First-principles data

1. Sc5HfCu4 (P4/mmm): DFT-r2SCAN bulk modulus 91 GPa
2. Bi2TeO6 (Cmce, orthorhombic), at a pressure of 9 GPa: DD-r2SCANH calculated lowest direct bandgap 3.493 eV, median optical transition energy E_med 9.078 eV
3. Ba3YZn4 (P4/mmm, tetragonal): SevenNet-0 (machine-learned potential) lowest Γ-point phonon frequency excluding acoustic modes (imaginary reported as negative) 26.98 cm-1
4. ordered In0.8Ga0.2P (I-4, tetragonal): DFT-PBEsol ΔEf -0.24 eV atom⁻¹
5. UB12 (Fm-3m, cubic): SevenNet-0 (machine-learned potential) volume 8.0 Å³/atom; vs expt.: volume = 8.01 Å³/atom (diffraction)
6. KLiAgAs (R3m, rhombohedral): mBEEF volume 25.3 Å³/atom
7. PbZrSn2O7 (P2_1/m, monoclinic): MACE-MPA-0 (machine-learned potential) bulk modulus 108 GPa
8. HfVSn2S8 (P3m1), spins alternating (10-10) planes: HSE06+D3(BJ) (remark: doubtful) calculated Eg 0.85 eV
9. CoCuO3 (C2/m): DFT-PBEsol calculated Eg 0.00 eV
10. Ba5Ga (P4/mmm): DFT-HSE06 calculated Eg 0.00 eV
11. Co2C (Pnnm, orthorhombic), +1.6% uniaxial deformation along [001]: SevenNet-l3i5 (machine-learned potential) volume 9.2 Å³/atom; vs expt.: unstrained Co2C (Pnnm): volume = 9.38 Å³/atom (diffraction)
12. CdRuNi2C (P4/mmm, tetragonal): DFT-HSE06 bulk modulus 218 GPa
13. BaCu2GeS4 (I222, orthorhombic): DFT-HSE06 ΔEf -0.94 eV atom⁻¹
14. Cd3HgS2Se2 (R3m, rhombohedral), biaxially strained by -0.8% in the (11-20) plane: DFT-HSE06 a-axis lattice constant 4.242 Å, unit cell dimension c 41.46 Å, D_calc 5.813 g cm⁻³, mean distance to the closest neighbouring atom 2.584 Å, minimum distance from Cd to its nearest neighbors 2.543 Å, maximum distance from Cd to its first-shell neighbors 2.655 Å
15. C16Co3CrNO14 (P2_1/m, monoclinic), at a pressure of 6 GPa: rVV10 (remark: doubtful: the cell isn't fully relaxed) volume 12.2 Å³/atom
16. C2N4O4S3 (C2/c, monoclinic), at a pressure of 4.5 GPa: rVV10 calculated lowest direct bandgap 1.336 eV